First-principles data

| Crystal | Space group | System | Method | Result | lab value |
|---|---|---|---|---|---|
| Sr2SnO4 (strontium orthostannate) | P4_2/ncm | Na_Sn defect, 1 of 4 replaced | TPSSh | computed largest spacing between adjacent energy levels near the Fermi level 2.479 eV; total magnetization of the cell 3 Bohr magnetons; highest spin magnetic moment among all atomic sites 0.657 Bohr magnetons | undoped Sr2SnO4 (Cmce): optical gap 4.6 eV (roughly, at an unstated temperature, by optical absorption) |
| Y2RhGa6 | P-3 | neutral Rh_Ga defect, 27-atom supercell | rMS-RPBEl | electronic density of states near the Fermi level (within about 0.4 eV) 0.502 states/eV per atom | - |
| (010)-oriented ZrPtGe surface | Pnma | 7.9 Å thick | PET-OMAD-S (machine-learned potential) | surface energy per unit area 2.05 J/m2 | - |
| BaRa3F8 | Pm-3m | - | HISS | hole effective mass mh* harmonically averaged over directions 2.968 m_e; GH 24.36 GPa; Young's modulus E in the Hill approximation 63.94 GPa; Γ-point frequency of the computational cell's topmost phonon branch 314.0 1/cm; mixing energy relative to RaF2 and BaF2 in the Fm-3m structure 2.319 meV per atom; VRH Poisson's ratio 0.313 | - |